DFT results

## willemite-type zinc orthogermanate, Bi at the Ge position, 1/6 substitution
DD-PBE0 results
remark: doubtful
calculated largest gap near EF: 2.485 eV
experiment: undoped Zn2GeO4 (R-3): band gap = 4.68 eV

## clinopyroxene MgGeO3 (C2/c), Ru substituting for Ge, 1 in 8
vdW-DF-cx results
remark: doubtful
calculated largest gap near EF: 1.408 eV
experiment: undoped MgGeO3 (Pbca): optical gap = 5.68 eV (polycrystal, 295 K, diffuse reflectance)

## ordered In0.375Al0.625P (R3m)
mBEEF results
calculated largest gap near EF: 1.820 eV
calculated ε(lowest unoccupied) − ε(highest occupied): 1.820 eV

## AcSCl (F-43m)
DFT-HSE06 results
calculated largest gap near EF: 4.774 eV
calculated ε(lowest unoccupied) − ε(highest occupied): 4.774 eV

## rhombohedral tetraaluminium tricarbide, S at the C position (6-fold site), 1/21 substitution
PBEsol+D3(BJ) results
calculated largest gap near EF: 0.978 eV
calculated ε(lowest unoccupied) − ε(highest occupied): 0.000 eV
experiment: undoped Al4C3 (R-3m): band gap = 2.3 eV (single crystal, optical absorption)

## AgCu2VSe4 (P-42m)
RS-DDH results
calculated largest gap near EF: 1.669 eV
calculated ε(lowest unoccupied) − ε(highest occupied): 1.669 eV

## TiCr2O4 (C2/c), neutral Ti on the Cr site, periodic cell with 28 atoms
DFT-HSE06 results
calculated largest gap near EF: 1.619 eV
calculated ε(lowest unoccupied) − ε(highest occupied): 1.619 eV
net μ_spin per cell: 2 Bohr magnetons
max. atomic spin moment ms: 3.173 Bohr magnetons

## Al5Ga2N7 (C2/m), C at the N position (next to 4 Al and 2 Ga), 1/21 substitution
DFT-HSE06 results
calculated largest gap near EF: 2.953 eV
calculated ε(lowest unoccupied) − ε(highest occupied): 0.708 eV
net μ_spin per cell: 1 Bohr magnetons
max. atomic spin moment ms: 0.270 Bohr magnetons

## Rb3NaMo2O8 (P-3m1), W substituting for Mo, 1 in 6
DD-PBE0 results
calculated largest gap near EF: 8.107 eV
calculated ε(lowest unoccupied) − ε(highest occupied): 8.107 eV
experiment: undoped Rb3NaMo2O8 (P-3m1): optical gap = 4.84 eV (UV-vis-NIR diffuse reflectance edge)

## Al4VO7 (Cmcm), Nb at the vanadium position, 1/4 substitution
DFT-HSE06 results
calculated largest gap near EF: 1.123 eV
calculated ε(lowest unoccupied) − ε(highest occupied): 1.123 eV
net μ_spin per cell: 12 Bohr magnetons
max. atomic spin moment ms: 2.435 Bohr magnetons

## GaIn2Se3 (C2/m), Cd at the In position (next to 1 In and 3 Se), 1/12 substitution
HSE06+D3(BJ) results
calculated largest gap near EF: 1.456 eV
calculated ε(lowest unoccupied) − ε(highest occupied): 0.000 eV

## ordered Mg0.4Cd0.4Hg0.2Te (C2), neutral Te on the Cd site, periodic cell with 30 atoms
DFT-HSE06 results
calculated largest gap near EF: 1.589 eV
calculated ε(lowest unoccupied) − ε(highest occupied): 1.589 eV

## 2H delafossite silver aluminium oxide
DFT-HSE06 results
calculated largest gap near EF: 2.924 eV
calculated ε(lowest unoccupied) − ε(highest occupied): 2.924 eV
experiment: AgAlO2 (Pna21): band gap = 2.95 eV (powder)

## RuY6I10 (P-1), neutral I self-interstitial, periodic cell with 34 atoms
DFT-HSE06 results
remark: doubtful: the cells may be in different spin or electronic states, so their differences needn't come from the stated change
calculated largest gap near EF: 1.001 eV
calculated ε(lowest unoccupied) − ε(highest occupied): 0.490 eV

## barium manganese niobate (P-3m1), neutral O vacancy defect (next to 2 Nb), periodic cell with 30 atoms
sX-LDA results
remark: doubtful: the moment doesn't fit the electron count, so bands are partly filled on this k-mesh
calculated largest gap near EF: 1.971 eV
calculated ε(lowest unoccupied) − ε(highest occupied): 0.000 eV
net μ_spin per cell: 8.5 Bohr magnetons
max. atomic spin moment ms: 4.663 Bohr magnetons

## 2H-stannic sulfide, W at the Sn position, 1/9 substitution
DFT-HSE06 results
calculated largest gap near EF: 0.788 eV
calculated ε(lowest unoccupied) − ε(highest occupied): 0.788 eV
net μ_spin per cell: 2 Bohr magnetons
max. atomic spin moment ms: 1.320 Bohr magnetons
experiment: SnS2 (P-3m1): band gap = 2.28 eV (single crystal, p-type, halogen-free vapor transport, 5% excess sulfur)